Simulation summary

## Cu5Ni3Co4 (#25)
LDA results
remark: doubtful: it includes the strain energy of another functional's geometry
formation energy from the elements: 0.1 eV atom⁻¹

## Zr4Hf3N7 (#2), C_N (next to 6 Zr), 1-in-14 replacement
PBE results
density of states within about 0.4 eV of the Fermi energy: 0.315 states/eV per atom

## aluminum trihydride (#58), (001) slab, 8.6 Å slab
HSE06@PBE results
calculated energy gap: 3.3 eV
observed: bulk AlH3 (R-3c): optical gap = 3.72 eV (powder, UV-vis diffuse reflectance absorption edge)

## hexagonal germanium(IV) oxide, (0001) slab, 9.6 Å slab
PBE0@PBE results
ionization energy: 10.1 eV

## TaTiGe2Si2 (#5), (100) slab, 6.4 Å slab
PBEsol results
density of states within about 0.2 eV of the Fermi energy: 0.551 states/eV per atom

## Co4Fe (#12)
PBEsol results
minimum interatomic distance: 2.430 angstrom

## moncheite (platinum ditelluride)
PBE results
density of states within about 0.2 eV of the Fermi energy: 0.426 states/eV per atom

## CdMgCl4 (#12)
HSE06 results
calculated energy gap: 5.3 eV

## NbMoSe4 (P-6m2), neutral Mo-on-Se antisite (next to 3 Mo), 24-atom cell, from the pure elements
PBE results
remark: doubtful: it includes the strain energy of another functional's geometry
ΔE_f: 4.4 eV

## iron monoboride (#62), (001) slab, 5.9 Å slab
LDA results
electron work function: 5.1 eV
observed: FeB (Pnma): work function = 3.6 eV

## copper thiochromite (#141)
PBE results
density of states within about 0.4 eV of the Fermi energy: 0.405 states/eV per atom
spin polarization near the Fermi level: 81.94 %
max. atomic spin moment m_s: 2.531 μ_B

## TiHfN (#65), (010) slab, 7.5 Å slab
PET-MAD-S 1.6 (machine-learned potential) results
surface energy per unit area: 2.7 J m-2

## Co2BrCl5 (#38)
LDA results
remark: doubtful
electron band mass: 1.51 m_0

## hcp Mg (P63/mmc)
r2SCAN results
calculated energy gap: 0.0 eV
observed: band gap = 0 eV (a metal, no gap)

## CuHf2Sb3 (P-4m2), Mg substituting for Cu, 1 in 4
PBE results
density of states within about 0.4 eV of the Fermi energy: 0.522 states/eV per atom

## indium metal (#229), (110) slab, 13.4 Å slab
r2SCAN results
electron work function: 3.9 eV
observed: In (phase not stated): work function = 4.12 eV (polycrystal or average over low-index faces)

## Ba2OS (P3m1), (11-20) surface, 6.9 Å film
PBE results
calculated energy gap: 2.1 eV

## Ge4Si (#119), Vac_Ge^0 (site 1 of 5), 50-atom supercell, Si-rich conditions
optB88-vdW results
remark: doubtful: it includes the strain energy of another functional's geometry
ΔE_f: 2.9 eV

## HfO2 (P42/nmc), (100) surface, 10.8 Å film
PW91 results
ionization energy: 5.8 eV

## Al3Cu2 (#164), Ge_Al (11-fold site), (0001)-oriented, in-plane biaxial strain of +1.6%, 1 of 27 sites doped
PBE results
density of states within about 0.4 eV of the Fermi energy: 0.300 states/eV per atom

## W2TiCN2 (#187), (11-20) slab, 4.3 Å slab
PBEsol results
calculated energy gap: 0.0 eV

## monoclinic KO3Cl (#11), Se_Cl, 1-in-8 replacement
PBE results
remark: doubtful: it includes the strain energy of another functional's geometry
substitution energy: -1.4 eV

## Ga3PAs2 (Imm2)
revPBE+D3(BJ) results
remark: doubtful: it includes the strain energy of another functional's geometry
formation energy from the elements: -0.3 eV atom⁻¹

## TiSiN2O (#9)
PBEsol results
formation energy from the elements: -1.8 eV atom⁻¹

## Al2GaLi3O6 (#12), Cd_Al, 1-in-6 replacement
PBEsol results
cell spin magnetic moment: 1 μ_B
max. atomic spin moment m_s: 0.119 μ_B

## NbTaO3 (#8), O_i^0, 30-atom supercell, referenced to the pure elements
SevenNet-0 (machine-learned potential) results
ΔE_f: -1.2 eV

## W2MoS3Te3, freestanding sheet
Stillinger-Weber (force field) results
remark: doubtful: the cell and its end members may not have kept one structure
mixing energy relative to isostructural MoSTe and WSTe sheets: -0.008 meV per atom

## rock-salt zinc monoxide, (001) slab, 12.8 Å slab
r2SCAN results
ionization energy: 5.3 eV
observed: ZnO (P63mc): ionisation energy = 7.82 eV (photoemission threshold)

## B2 FeCo (Pm-3m)
vdW-DF-cx results
density of states within about 0.2 eV of the Fermi energy: 0.854 states/eV per atom
avg. Fermi velocity v_F: 3.507 10⁵ m/s
spin polarization near the Fermi level: -62.11 %
max. atomic spin moment m_s: 2.720 μ_B
observed: ordered moment = 3.05 μB (ordered CsCl type, for Fe, approximate)

## γ-trisilicon tetranitride (#227), Al_Si (4-fold site), 1-in-12 replacement
PBE+D3(BJ) results
remark: doubtful: it includes the strain energy of another functional's geometry
substitution energy: 1.5 eV

## NbTiBa2S6 (#164), (10-10) slab, 5.8 Å slab
MACE-MPA-0 (machine-learned potential) results
surface energy per unit area: 0.3 J m-2

## Al3As2Sb (#119), (100) slab, 6.3 Å slab
rSCAN results
calculated lowest direct bandgap: 0.545 eV